DFT-PBE run on VGeSi [F222] finished: volume = 13.8 Å³/atom
DFT-r2SCAN run on beta-lithium aluminium hydride finished: lowest optical phonon at the zone centre (negative if imaginary) = 135.2 cm⁻¹
DFT-PBEsol run on Hf2NbCr2C5 [R3m], spins ferromagnetic finished: density of states within about 0.4 eV of the Fermi level = 0.434 states/eV per atom, spin polarisation near the Fermi level = 29.49 %, largest spin moment on one atom = 1.401 μB
DFT-PBEsol run on AgCuAl2 [P-6m2], -1% biaxial strain in the (0001) plane (remark: without LO-TO splitting) finished: highest zone-center phonon = 294 cm-1
DFT-PBEsol run on 2H-YCuO2 [P6_3/mmc], at 3 GPa finished: computed band gap = 2.69 eV [expt.: YCuO2 (phase not stated) at ambient pressure: optical gap 3.5 eV]
DFT-PBE run on LaBiAl2O6 [I-42m], -1.5% biaxial strain in the (001) plane finished: strain normal to the (001) plane = 1.354 %
DFT-PBE run on MAX-phase V2GaN, +2% uniaxial strain along [0001], other dimensions held finished: density of states within about 0.2 eV of the Fermi level = 0.809 states/eV per atom, energy relative to the unstrained cell = 4.209 meV/atom, uniaxial stress, positive in tension = 5.623 GPa
DFT (LDA) run on rhombohedral BTO [R3m], -2.4% biaxial strain in the (0001) plane finished: electron effective mass = 0.59 m_e [expt.: unstrained BaTiO3 (phase not stated): electron mass 10 m_e (smallest effective mass, slightly oxygen-deficient)]
DFT-PBE run on Ni3Cu5In4 [P6_3/mmc] finished: magnetic moment = 0.00 μB/atom
PBE0@PBE run on In3AlP4 [Pmm2], on the lattice of In3AlAs4 finished: computed band gap = 1.84 eV [expt.: In3AlP4 (alloy, P63mc): band gap 2.05 eV (nanostructure, 300 K, cathodoluminescence)]
DFT-PBEsol run on ZrCo6Ge6 [P6/mmm] finished: density of states within about 0.4 eV of the Fermi level = 0.780 states/eV per atom
DFT-PBE run on stannic oxide [P6_222], at 6 GPa finished: volume = 19.5 Å³/atom [expt.: SnO2 (P42/mnm) at ambient pressure: volume 11.91 Å³/atom (diffraction)]
DFT-PBEsol run on diamond-cubic Ge [Fd-3m] finished: density of states within about 0.2 eV of the Fermi level = 0.018 states/eV per atom, shear modulus (Hill average) = 48.00 GPa, Young's modulus (Hill average) = 116.3 GPa, elastic constant C11 = 114.4 GPa, elastic constant C12 = 43.67 GPa, elastic constant C44 = 58.91 GPa [expt.: shear modulus 55.7 GPa (isotropic average), Young's modulus 130 GPa, C11 131.5 GPa (298 K), C12 48.23 GPa (single crystal, 298 K), C44 67.1 GPa (single crystal, 298 K)]
rVV10 run on ordered TiS0.5Se0.75Te0.75 [P3m1] finished: volume = 24.3 Å³/atom
DFT-PBE run on L10 NiFe [P4/mmm], started as P4/mmm finished: density of states within about 0.2 eV of the Fermi level = 0.636 states/eV per atom, mean Fermi velocity = 4.658 10⁵ m/s, spin polarisation near the Fermi level = -45.50 %, largest spin moment on one atom = 2.631 μB, energy relative to the CuPt type structure = -68.03 meV/atom [expt.: Fe0.5Ni0.5 (alloy, Fm-3m): ordered moment 2.54 μB (single crystal, for Fe, 300 K, disordered, neutron scattering)]
CHGNet 0.3.0 (machine-learned potential) run on InGa4P5 [R3m], at 1 GPa finished: volume = 21.4 Å³/atom
DFT-PBEsol run on GeSi2O6 [C222], +1.6% biaxial strain in the (010) plane, other dimensions held finished: mean distance to the nearest neighbour = 1.652 Å, shortest distance from Si to its first shell of neighbours = 1.638 Å, longest distance from Si to its first shell of neighbours = 1.639 Å
PET-MAD-S 1.6 (machine-learned potential) run on InGaAl2Sb4 [Pm] finished: lowest optical phonon at the zone centre (negative if imaginary) = 34.57 cm⁻¹
DFT-PBE run on gallium(III) phosphide, on the lattice of GaAs finished: Poisson's ratio (Hill average) = 0.102, longitudinal speed of sound in a polycrystal = 5.214 km/s, transverse speed of sound in a polycrystal = 3.472 km/s, elastic Debye temperature = 392.0 K [expt.: unstrained GaP (F-43m): longitudinal speed of sound 6.32 km/s (298 K), transverse speed of sound 3.75 km/s, Debye temperature 446 K (300 K); unstrained GaP (zincblende, F-43m): Poisson's ratio 0.307]
DFT-PBEsol run on RbLaOSe [Pmm2] finished: volume = 31.2 Å³/atom
DFT-PBEsol run on 4H-silicon carbide, +4.5% biaxial strain in the (0001) plane, other dimensions held finished: energy relative to the unstrained cell = 71.55 meV/atom, mean in-plane stress, positive in tension = 22.36 GPa
DFT-PBE run on Ba2Mn2OSe2F2 [I4/mmm], no spin finished: volume = 17.9 Å³/atom
PET-MAD-S 1.6 (machine-learned potential) run on IrPtSi2 [P21/m], +0.75% biaxial strain in the (100) plane finished: volume = 14.9 Å³/atom
DFT-r2SCAN run on B6N5P [P-62m] finished: computed smallest direct gap = 1.481 eV